Simulation summary

compound & space group & case & theory & ionization potential (IP) [eV] & experiment \\
\hline
O$_5$PRbV(010) slab & No. 19 & O termination above P, 2 O and O, from the bulk band edges & r²SCAN+U & 7.44 & - \\
Hg$_2$S$_3$Zn(11-20) slab & No. 156 & Hg2S3Zn termination above Hg2S3Zn, from the bulk band edges & DFT (r2SCAN) & 5.72 & - \\
Fe$_3$O$_3$Se$_2$Sr$_2$(010) slab & No. 55 & Se termination above Sr, from the bulk band edges & DFT (r2SCAN) & 3.27 & - \\
O$_3$SrTi(011) slab & No. 74 & SrO (out of SrO$_2$) termination above O, from the bulk band edges & hybrid DFT (HSE06) & 5.84 & O3SrTi (cubic perovskite, Pm-3m): ionisation energy = 7.5 eV ((001) face, photoelectron spectroscopy) \\
MgTa2O6 & P42/mnm & (110) surface, ending in 2 O over O, from the bulk band edges & DFT (r2SCAN) & 7.85 & - \\
MnO$_3$Si clinopyroxene(010) slab & - & MnO$_2$ termination above Mn, from the bulk band edges & r²SCAN+U & 5.93 & - \\
As$_4$Ca$_5$P$_4$(110) slab & No. 12 & P termination above As, from the bulk band edges & DFT (r2SCAN) & 4.79 & - \\
Ruddlesden-Popper Ba2ZrO4 & I4/mmm & (101) surface, ending in half a plane of O over Ba, from the bulk band edges & DFT (r2SCAN) & 4.32 & - \\